## TiTaFeIr in F-43m
DFT (PBEsol) results
elastic modulus C<sub>12</sub>: 204.4 GPa
elastic modulus C<sub>44</sub>: 80.49 GPa
maximum spin magnetic moment on a single atom: 1.609 μB
Poisson's ratio (Voigt–Reuss–Hill average): 0.374
longitudinal sound velocity v<sub>l</sub> (polycrystalline): 4.852 km s⁻¹
transverse sound velocity v<sub>t</sub> of the polycrystalline aggregate: 2.174 km s⁻¹

## TiCoNi<sub>2</sub> in P4/mmm, on the lattice of TiNi2Pd
r2SCAN meta-GGA results
elastic modulus C<sub>12</sub>: 82.84 GPa
elastic modulus C<sub>13</sub>: 92.67 GPa
elastic modulus C<sub>33</sub>: 222.0 GPa
elastic modulus C<sub>44</sub>: 107.8 GPa
maximum spin magnetic moment on a single atom: 1.289 μB
Poisson's ratio (Voigt–Reuss–Hill average): 0.240

## Fe3Ir in P4/mmm
BEEF-vdW results
elastic modulus C<sub>12</sub>: 90.09 GPa
elastic modulus C<sub>13</sub>: 156.2 GPa
elastic modulus C<sub>33</sub>: 277.1 GPa
elastic modulus C<sub>44</sub>: 128.9 GPa
maximum spin magnetic moment on a single atom: 2.803 μB
Poisson's ratio (Voigt–Reuss–Hill average): 0.296

## Mn<sub>2</sub>AlPt in P4/mmm
DFT (PBEsol) results
remark: not the ground state
elastic modulus C<sub>12</sub>: 179.9 GPa
elastic modulus C<sub>13</sub>: 131.3 GPa
elastic modulus C<sub>33</sub>: 279.8 GPa
elastic modulus C<sub>44</sub>: 130.8 GPa
maximum spin magnetic moment on a single atom: 2.456 μB
Poisson's ratio (Voigt–Reuss–Hill average): 0.301

## Mn<sub>2</sub>SbBi in R-3m
r2SCAN meta-GGA results
elastic modulus C<sub>12</sub>: 38.78 GPa
elastic modulus C<sub>13</sub>: 50.27 GPa
elastic modulus C<sub>33</sub>: 80.38 GPa
elastic modulus C<sub>44</sub>: 38.27 GPa
maximum spin magnetic moment on a single atom: 4.287 μB
Poisson's ratio (Voigt–Reuss–Hill average): 0.318

## PuGe<sub>2</sub> in P6/mmm
r2SCAN meta-GGA results
remark: not the ground state; doubtful: the cell isn't fully relaxed
elastic modulus C<sub>12</sub>: 96.91 GPa
elastic modulus C<sub>13</sub>: 38.88 GPa
elastic modulus C<sub>33</sub>: 45.58 GPa
elastic modulus C<sub>44</sub>: 7.67 GPa
maximum spin magnetic moment on a single atom: 5.296 μB
Poisson's ratio (Voigt–Reuss–Hill average): 0.441

## TiCu2Al in P4/mmm
r2SCAN meta-GGA results
remark: doubtful
elastic modulus C<sub>12</sub>: 90.33 GPa

## PtFe in R-3m
r2SCAN meta-GGA results
elastic modulus C<sub>12</sub>: 146.3 GPa
elastic modulus C<sub>13</sub>: 141.6 GPa
elastic modulus C<sub>33</sub>: 389.4 GPa
elastic modulus C<sub>44</sub>: 64.13 GPa
maximum spin magnetic moment on a single atom: 3.140 μB
Poisson's ratio (Voigt–Reuss–Hill average): 0.329
expt.: PtFe (P4/mmm): Poisson's ratio = 0.31 (293 K, electromagnetic acoustic resonance); PtFe (chemically ordered): ordered moment = 2.8 μB (for Fe, neutron diffraction)

## MgCrRh<sub>2</sub> in P4/mmm
r2SCAN meta-GGA results
elastic modulus C<sub>12</sub>: 121.3 GPa
elastic modulus C<sub>13</sub>: 122.4 GPa
elastic modulus C<sub>33</sub>: 197.0 GPa
elastic modulus C<sub>44</sub>: 99.00 GPa
maximum spin magnetic moment on a single atom: 2.628 μB
Poisson's ratio (Voigt–Reuss–Hill average): 0.292

## MnPtCu<sub>2</sub> in P4/mmm
r2SCAN meta-GGA results
elastic modulus C<sub>12</sub>: 146.9 GPa
elastic modulus C<sub>13</sub>: 139.0 GPa
elastic modulus C<sub>33</sub>: 217.3 GPa
elastic modulus C<sub>44</sub>: 103.6 GPa
maximum spin magnetic moment on a single atom: 4.173 μB
orbital moment of the most magnetic element: 0.014 μB

## HfMnAuRh in F-43m
r2SCAN meta-GGA results
elastic modulus C<sub>12</sub>: 160.0 GPa
elastic modulus C<sub>44</sub>: 65.97 GPa
maximum spin magnetic moment on a single atom: 4.149 μB
Poisson's ratio (Voigt–Reuss–Hill average): 0.417

## RhCu in Pm-3m
DFT (PBEsol) results
elastic modulus C<sub>12</sub>: 213.3 GPa
elastic modulus C<sub>44</sub>: 143.5 GPa
maximum spin magnetic moment on a single atom: 0.675 μB
Poisson's ratio (Voigt–Reuss–Hill average): 0.393

## CsCl-type CuTi
DFT (PBEsol) results
elastic modulus C<sub>12</sub>: 128.1 GPa
elastic modulus C<sub>44</sub>: 69.95 GPa
maximum spin magnetic moment on a single atom: 0.580 μB
Poisson's ratio (Voigt–Reuss–Hill average): 0.363
longitudinal sound velocity v<sub>l</sub> (polycrystalline): 5.498 km s⁻¹
transverse sound velocity v<sub>t</sub> of the polycrystalline aggregate: 2.551 km s⁻¹
expt.: CuTi (amorphous): Poisson's ratio = 0.36 (293 K)

## MoPt<sub>3</sub> in Pm-3m
rev-vdW-DF2 results
elastic modulus C<sub>12</sub>: 210.9 GPa
elastic modulus C<sub>44</sub>: 129.2 GPa
maximum spin magnetic moment on a single atom: 1.272 μB
Poisson's ratio (Voigt–Reuss–Hill average): 0.324
longitudinal sound velocity v<sub>l</sub> (polycrystalline): 4.676 km s⁻¹
transverse sound velocity v<sub>t</sub> of the polycrystalline aggregate: 2.386 km s⁻¹

## ReNiSn in F-43m
DFT (PBEsol) results
elastic modulus C<sub>12</sub>: 137.9 GPa
elastic modulus C<sub>44</sub>: 49.84 GPa
maximum spin magnetic moment on a single atom: 1.645 μB
Poisson's ratio (Voigt–Reuss–Hill average): 0.364
longitudinal sound velocity v<sub>l</sub> (polycrystalline): 4.500 km s⁻¹
transverse sound velocity v<sub>t</sub> of the polycrystalline aggregate: 2.078 km s⁻¹

## MnFeZn2 in I4/mmm, at 3 GPa
r2SCAN meta-GGA results
elastic modulus C<sub>12</sub>: 120.3 GPa
elastic modulus C<sub>13</sub>: 102.8 GPa
elastic modulus C<sub>33</sub>: 168.8 GPa
elastic modulus C<sub>44</sub>: 106.8 GPa
maximum spin magnetic moment on a single atom: 3.513 μB
Poisson's ratio (Voigt–Reuss–Hill average): 0.279

## TiMn<sub>2</sub>Ga in Fm-3m
DFT (PBEsol) results
remark: doubtful
elastic modulus C<sub>12</sub>: 141.4 GPa
elastic modulus C<sub>44</sub>: 103.1 GPa
maximum spin magnetic moment on a single atom: 1.758 μB
Poisson's ratio (Voigt–Reuss–Hill average): 0.301
longitudinal sound velocity v<sub>l</sub> (polycrystalline): 6.247 km s⁻¹
transverse sound velocity v<sub>t</sub> of the polycrystalline aggregate: 3.333 km s⁻¹

## InSbTe<sub>2</sub> in P4/mmm
GAM results
elastic modulus C<sub>12</sub>: 26.34 GPa
elastic modulus C<sub>44</sub>: 13.50 GPa

## MnTiSb2 in P-3m1, on the lattice of MnHfSb2
DFT (PBEsol) results
elastic modulus C<sub>12</sub>: 37.12 GPa
elastic modulus C<sub>13</sub>: 46.26 GPa
elastic modulus C<sub>33</sub>: 93.25 GPa
elastic modulus C<sub>44</sub>: 74.06 GPa
maximum spin magnetic moment on a single atom: 3.430 μB
Poisson's ratio (Voigt–Reuss–Hill average): 0.224

## FeCl<sub>2</sub> in R-3m
rev-vdW-DF2 results
elastic modulus C<sub>12</sub>: 21.76 GPa
elastic modulus C<sub>13</sub>: 11.17 GPa
elastic modulus C<sub>33</sub>: 34.15 GPa
elastic modulus C<sub>44</sub>: 6.52 GPa
maximum spin magnetic moment on a single atom: 3.498 μB
Poisson's ratio (Voigt–Reuss–Hill average): 0.281
expt.: ordered moment = 4.4 μB (hexagonal, for Fe, neutron diffraction)

## NiRhPdGa in F-43m
r2SCAN meta-GGA results
elastic modulus C<sub>12</sub>: 191.3 GPa
elastic modulus C<sub>44</sub>: 115.5 GPa
maximum spin magnetic moment on a single atom: 0.828 μB
Poisson's ratio (Voigt–Reuss–Hill average): 0.378

## MnRhCoGe in F-43m
DFT (PBEsol) results
elastic modulus C<sub>12</sub>: 186.0 GPa
elastic modulus C<sub>44</sub>: 110.2 GPa
maximum spin magnetic moment on a single atom: 3.342 μB
Poisson's ratio (Voigt–Reuss–Hill average): 0.337
longitudinal sound velocity v<sub>l</sub> (polycrystalline): 5.823 km s⁻¹
transverse sound velocity v<sub>t</sub> of the polycrystalline aggregate: 2.887 km s⁻¹

## 1T-VSe<sub>2</sub>, at 0.5 GPa
r²SCAN+D3(BJ) results
elastic modulus C<sub>12</sub>: 67.33 GPa
elastic modulus C<sub>13</sub>: 24.26 GPa
elastic modulus C<sub>33</sub>: 43.19 GPa
maximum spin magnetic moment on a single atom: 1.293 μB
Poisson's ratio (Voigt–Reuss–Hill average): 0.387

## CrFe<sub>2</sub>Cu in I4/mmm
DFT (PBEsol) results
remark: doubtful
elastic modulus C<sub>12</sub>: 187.7 GPa
elastic modulus C<sub>13</sub>: 141.3 GPa
elastic modulus C<sub>33</sub>: 249.1 GPa
elastic modulus C<sub>44</sub>: 148.9 GPa
maximum spin magnetic moment on a single atom: 1.884 μB
Poisson's ratio (Voigt–Reuss–Hill average): 0.269